Calculated properties

Calculations on CeEuCoH6 (#216) with r²SCAN yield an absolute value of eQV_zz/h at the cobalt nucleus of 4.40 MHz, a highest pure quadrupole resonance frequency of cobalt of 0.944 MHz, a main component V_zz of the EFG tensor at H of 0.34 ×10²¹ V/m², a (V_xx − V_yy)/V_zz at the H site of 0.12, an absolute value of eQV_zz/h at the hydrogen nucleus of 0.024 MHz and a highest pure quadrupole resonance frequency of hydrogen of 0.018 MHz.
With r²SCAN, we obtain for PbZr3O4F6 (#225) an electron polaron effective mass of 5.0 m_e.
With r²SCAN+SOC, we obtain for Ti2Nb5 (#139) a Ti orbital magnetic moment (spin quantization axis along c) of -0.020 μ_B and an orbital moment μ_L of Ti with magnetisation parallel to [1 −1 0] of -0.020 μ_B.
With r²SCAN, we obtain for BaB2O4 (R-3c) (at 300 K) a κ_L,a of 1.7 W m-1 K-1, a b-axis lattice thermal conductivity of 1.7 W m-1 K-1 and a κ_L along c of 1.6 W m-1 K-1. In the lab, it shows a thermal conductivity of 1.65 W/(m K) (single crystal, along c, 300 K, steady-state axial heat flow).